SrLa2HfO6 in R3, #146
functional: MACE-MPA-0 (machine-learned potential)
average volume per atom: 16.3 Å³ per atom

chalcopyrite CdSnP2 in I-42d
functional: r2SCAN meta-GGA
average volume per atom: 25.5 Å³ per atom

Cd2OS in Pnma
functional: SOGGA
remark: doubtful: it relaxed to a cell whose proportions differ from the given one's by over 8%
average volume per atom: 18.1 Å³ per atom

AuGaS2 in Cc, #9
functional: PET-OMAD-S (machine-learned potential)
average volume per atom: 20.9 Å³ per atom

ZrV4W in F-43m
functional: TM
average volume per atom: 15.1 Å³ per atom

MgCaZn3O5 in Imm2, #44
functional: DFT-LDA
average volume per atom: 12.3 Å³ per atom

FrBiBr6 in R-3, #148
functional: mBEEF
average volume per atom: 39.9 Å³ per atom

CdI2-type SiS2 in P-3m1
functional: DFT-LDA
average volume per atom: 17.4 Å³ per atom
measured: SiS2 (I-42d): volume 21.34 Å³/atom (diffraction)

KNaPH in P3m1, #156
functional: r2SCAN meta-GGA
average volume per atom: 23.0 Å³ per atom

Au2Ag3 in R-3m, #166
functional: r2SCAN+rVV10
average volume per atom: 17.0 Å³ per atom

Ni2In-type barium fluoride
functional: r2SCAN meta-GGA
average volume per atom: 16.7 Å³ per atom
measured: BaF2 (Fm-3m): volume 19.86 Å³/atom (diffraction)

SrCoAl6 in P4/mmm, #123
functional: r2SCAN+rVV10
average volume per atom: 18.8 Å³ per atom